PET-OMat-S (machine-learned potential) gives quaternary Heusler MnCoNiSn a mean atomic volume of 13.7 Å³ per atom.

TM gives Cd$_{3}$TiRh$_{4}$ [P4/mmm, #123] a mean atomic volume of 15.7 Å³ per atom.

PET-OMat-S (machine-learned potential) predicts that RuO2 [P42/mnm] (-2.25% biaxial strain in the (001) plane) has a mean atomic volume of 10.3 Å³ per atom. In the lab, unstrained RuO2 (P42/mnm) shows a volume of 10.45 Å³/atom (diffraction).

PET-OMat-S (machine-learned potential) gives InGaSb$_{2}$ [P$\bar{4}$m2, #115] a mean atomic volume of 33.2 Å³ per atom.

MACE-MPA-0 (machine-learned potential) predicts that VPd [Pmma, #51] has a mean atomic volume of 14.3 Å³ per atom.

BLYP gives Al$_{3}$NPAs [Imm2, #44] a mean atomic volume of 18.5 Å³ per atom.

HISS gives CdGeN$_{2}$ (cadmium germanium nitride) [I$\bar{4}$m2, #119] a mean atomic volume of 20.2 Å³ per atom.

r2SCAN gives ZnAgCu [I4mm, #107] a mean atomic volume of 14.1 Å³ per atom.

PBEsol predicts that AgCuAl$_{2}$Se$_{4}$ [I$\bar{4}$, #82] (pressure: 4 GPa) has a mean atomic volume of 21.5 Å³ per atom.

r2SCAN predicts that MgNb2Rh3 [P4/mmm] has a mean atomic volume of 15.4 Å³ per atom.

PBEsol predicts that Cr$_{2}$InGaO$_{6}$ [Pm, #6] (remark: doubtful: the cells may differ in a second way, such as a distortion that only some of them made, so their differences needn't come from the stated change) has a mean atomic volume of 10.7 Å³ per atom.

r2SCAN gives KLaSn$_{2}$O$_{6}$ [Imm2, #44] a mean atomic volume of 13.3 Å³ per atom.

SG4 gives LaCuGa$_{3}$ [Fmm2, #42] a mean atomic volume of 18.6 Å³ per atom. In the lab, LaCuGa3 (I4mm) shows a volume of 19.17 Å³/atom (293 K, diffraction).

r2SCAN gives Ba$_{2}$LuPdO$_{6}$ [Fm$\bar{3}$m, #225] a mean atomic volume of 14.2 Å³ per atom.

PET-OMat-S (machine-learned potential) gives LaIn$_{2}$BiTe$_{3}$S [Pm, #6] a mean atomic volume of 35.3 Å³ per atom.

SCAN+rVV10 gives AgPt$_{7}$Ge$_{2}$ [Cm, #8] a mean atomic volume of 15.8 Å³ per atom.

HSE06 predicts that NaLi$_{2}$MoF$_{6}$ [R$\bar{3}$, #148] has a mean atomic volume of 12.2 Å³ per atom.

PBEsol predicts that Al2B4N3P3 [C222] (+1.5% uniaxial strain along [100]) has a mean atomic volume of 10.2 Å³ per atom.

LDA predicts that TiSiO$_{4}$ (titanium orthosilicate) [F$\bar{4}$3m, #216] has a mean atomic volume of 20.3 Å³ per atom.

r2SCAN predicts that Al$_{2}$PSb [R3m, #160] ((10$\bar{1}$0) plane strained biaxially by -4.5%) has a mean atomic volume of 23.3 Å³ per atom.

LDA gives In$_{4}$P$_{2}$AsSb [P3m1, #156] ((0001) plane strained biaxially by -3%) a mean atomic volume of 26.5 Å³ per atom.

HSE06 gives LaCr2Si2C [P4/mmm] a mean atomic volume of 14.2 Å³ per atom.

HSE06+D3(BJ) predicts that AsPTe$_{3}$ [P2/m, #10] has a mean atomic volume of 24.9 Å³ per atom.

optB88-vdW predicts that NbSiSe [P4/nmm, #129] has a mean atomic volume of 19.1 Å³ per atom.